Simulation summary

[r2SCAN+SOC] ScIn3 (space group I4/mmm): density of states N(E) averaged over approximately E_F ± 0.2 eV = 0.524 states/eV per atom, mean Fermi speed = 7.202 10⁵ m/s
[AM05] Sc2HfC2 (space group Immm, #71): density of states N(E) averaged over approximately E_F ± 0.2 eV = 0.433 states/eV per atom
[r2SCAN+rVV10] PtNi (space group R-3m), -0.5% biaxial strain in the (11-20) plane: density of states N(E) averaged over approximately E_F ± 0.2 eV = 0.630 states/eV per atom, mean Fermi speed = 5.421 10⁵ m/s, spin polarization near E_F = -44.72 %, highest spin moment of any atom = 0.969 Bohr magnetons, E(ε) − E(0) = 0.891 meV per atom, average of the two in-plane principal stresses (tension taken as positive) = -2.138 GPa [experiment: unstrained Ni0.5Pt0.5 (alloy, Fm-3m): ordered moment = 0.28 μB (for Ni, magnetic diffuse neutron scattering)]
[DFT (LDA)] CoSi2 (space group I4/mcm, #140), at 6 GPa: density of states N(E) averaged over approximately E_F ± 0.2 eV = 0.327 states/eV per atom
[LDA (VWN)] alpha-Ti (space group P63/mmc): density of states N(E) averaged over approximately E_F ± 0.2 eV = 1.217 states/eV per atom, mean Fermi speed = 2.560 10⁵ m/s
[hybrid DFT (HSE06)] L12 Pt3Ge (space group Pm-3m): density of states N(E) averaged over approximately E_F ± 0.2 eV = 0.266 states/eV per atom, mean Fermi speed = 3.881 10⁵ m/s
[hybrid DFT (HSE06)] Ti2AlSn (space group I-4m2, #119): density of states N(E) averaged over approximately E_F ± 0.2 eV = 0.460 states/eV per atom, mean Fermi speed = 4.769 10⁵ m/s, G_Hill = 76.85 GPa, E_VRH = 190.8 GPa, elastic constant C11 = 203.3 GPa, elastic constant C12 = 121.2 GPa
[DFT (r2SCAN)] Mo6RuCo (space group Pm-3, #200), on the lattice of V6RuCo (remark: doubtful): density of states N(E) averaged over approximately E_F ± 0.2 eV = 1.097 states/eV per atom
[WC] ZrMoV4 (space group F-43m, #216): density of states N(E) averaged over approximately E_F ± 0.2 eV = 1.455 states/eV per atom
[DFT-PBEsol] Cu2GaZn3 (space group P-4m2, #115), on the lattice of Cu2GaAl3: density of states N(E) averaged over approximately E_F ± 0.2 eV = 0.326 states/eV per atom, Drude plasma energy ħω_p averaged over directions = 8.802 eV, unscreened plasma energy in the basal plane = 8.915 eV, ħω_p,c = 8.570 eV, mean ρ_0 × λ over crystal directions = 7.556 10⁻¹⁶ Ω m², resistivity–mean free path product in the basal plane = 7.393 10⁻¹⁶ Ω m²
[HSEsol] PtB (space group P6_3/mmc, #194): density of states N(E) averaged over approximately E_F ± 0.2 eV = 0.278 states/eV per atom, mean Fermi speed = 8.156 10⁵ m/s
[DFT (r2SCAN)] FeN2 (space group Pnnm), on the lattice of RuN2: density of states N(E) averaged over approximately E_F ± 0.2 eV = 0.523 states/eV per atom, spin polarization near E_F = -47.63 %, highest spin moment of any atom = 2.783 Bohr magnetons
[DFT-PBEsol] TaNiSi (space group F-43m), at 10 GPa: density of states N(E) averaged over approximately E_F ± 0.2 eV = 0.709 states/eV per atom, mean Fermi speed = 3.945 10⁵ m/s, Drude plasma energy ħω_p averaged over directions = 4.910 eV, mean ρ_0 × λ over crystal directions = 8.869 10⁻¹⁶ Ω m²
[DFT (r2SCAN)] ordered Pd2Ge0.5Si0.5 (space group P4/mmm, #123) (remark: doubtful): density of states N(E) averaged over approximately E_F ± 0.2 eV = 0.371 states/eV per atom
[HSE12s+SOC] InAu2Bi (space group Pm, #6), at 8 GPa: density of states N(E) averaged over approximately E_F ± 0.2 eV = 0.343 states/eV per atom, mean Fermi speed = 9.316 10⁵ m/s
[hybrid DFT (HSE06)] CaLaCoCu (space group Amm2, #38), on the lattice of CaLaIrCu: density of states N(E) averaged over approximately E_F ± 0.2 eV = 0.611 states/eV per atom, mean Fermi speed = 3.800 10⁵ m/s
[DFT (r2SCAN)] SrLa2AlN (space group P4/mmm, #123): density of states N(E) averaged over approximately E_F ± 0.2 eV = 0.524 states/eV per atom, Drude plasma energy ħω_p averaged over directions = 2.000 eV, unscreened plasma energy in the basal plane = 1.972 eV, ħω_p,c = 2.055 eV, mean ρ_0 × λ over crystal directions = 36.42 10⁻¹⁶ Ω m², resistivity–mean free path product in the basal plane = 37.21 10⁻¹⁶ Ω m²
[DFT-PBEsol] ordered Hf0.5Zr0.5Cu (space group P4mm, #99), on the lattice of HfZrAg2: density of states N(E) averaged over approximately E_F ± 0.2 eV = 0.635 states/eV per atom, mean Fermi speed = 4.143 10⁵ m/s, Drude plasma energy ħω_p averaged over directions = 4.314 eV, unscreened plasma energy in the basal plane = 4.615 eV, ħω_p,c = 3.637 eV, mean ρ_0 × λ over crystal directions = 12.28 10⁻¹⁶ Ω m²
[DFT (r2SCAN)] AgCu2In (space group Ama2): density of states N(E) averaged over approximately E_F ± 0.2 eV = 0.305 states/eV per atom
[DFT-PBEsol] YScCSe (space group P-6m2): density of states N(E) averaged over approximately E_F ± 0.2 eV = 0.090 states/eV per atom, G_Hill = 75.68 GPa, E_VRH = 185.7 GPa, elastic constant C11 = 203.1 GPa, elastic constant C12 = 67.88 GPa, elastic constant C13 = 62.03 GPa
[hybrid DFT (HSE06)] ordered HgS0.25Te0.75 (space group C2/m, #12): density of states N(E) averaged over approximately E_F ± 0.2 eV = 0.396 states/eV per atom
[PBEsol+SOC] AgCoP (space group P4/nmm, #129): density of states N(E) averaged over approximately E_F ± 0.2 eV = 0.781 states/eV per atom, highest spin moment of any atom = 0.426 Bohr magnetons, highest atom-resolved orbital moment m_L in absolute value = 0.002 Bohr magnetons
[hybrid DFT (HSE06)] B19 MoPt: density of states N(E) averaged over approximately E_F ± 0.2 eV = 0.396 states/eV per atom, mean Fermi speed = 6.431 10⁵ m/s
[DFT (LDA)] Cu2HgGeTe2SSe (space group Cm, #8), +2.4% uniaxial strain along [001], other dimensions held: density of states N(E) averaged over approximately E_F ± 0.2 eV = 0.110 states/eV per atom, E(ε) − E(0) = 4.402 meV per atom, longitudinal stress in uniaxial tension (+) or compression (−) = 2.387 GPa
[DFT-PBEsol] Zr2Cr3Ir (space group R-3m), on the lattice of Zr2V3Ir: density of states N(E) averaged over approximately E_F ± 0.2 eV = 1.229 states/eV per atom
[hybrid DFT (HSE06)] Co3In2B2 (space group Cmmm, #65): density of states N(E) averaged over approximately E_F ± 0.2 eV = 0.116 states/eV per atom, spin polarization near E_F = 16.03 %, highest spin moment of any atom = 1.404 Bohr magnetons
[optB88-vdW] MgAu2GeO4 (space group I-4, #82): density of states N(E) averaged over approximately E_F ± 0.2 eV = 0.413 states/eV per atom
[r2SCAN+rVV10] SrCu2In2 (space group I4/mmm, #139), on the lattice of SrIr2In2: density of states N(E) averaged over approximately E_F ± 0.2 eV = 0.466 states/eV per atom
[DFT (r2SCAN)] LuAgO (space group P4/nmm, #129): density of states N(E) averaged over approximately E_F ± 0.2 eV = 0.164 states/eV per atom
[DFT (LDA)] rocksalt ZrC (space group Fm-3m, #225), +2% uniaxial strain along [111]: density of states N(E) averaged over approximately E_F ± 0.2 eV = 0.157 states/eV per atom, mean Fermi speed = 5.278 10⁵ m/s
[SG4] TiNbSnC (space group P63mc), on the lattice of TiNbGaC: density of states N(E) averaged over approximately E_F ± 0.2 eV = 0.467 states/eV per atom
[DFT (r2SCAN)] TiTaMo2 (space group Pmmm, #47): density of states N(E) averaged over approximately E_F ± 0.2 eV = 1.121 states/eV per atom, mean Fermi speed = 4.754 10⁵ m/s, Drude plasma energy ħω_p averaged over directions = 7.425 eV, mean ρ_0 × λ over crystal directions = 5.180 10⁻¹⁶ Ω m²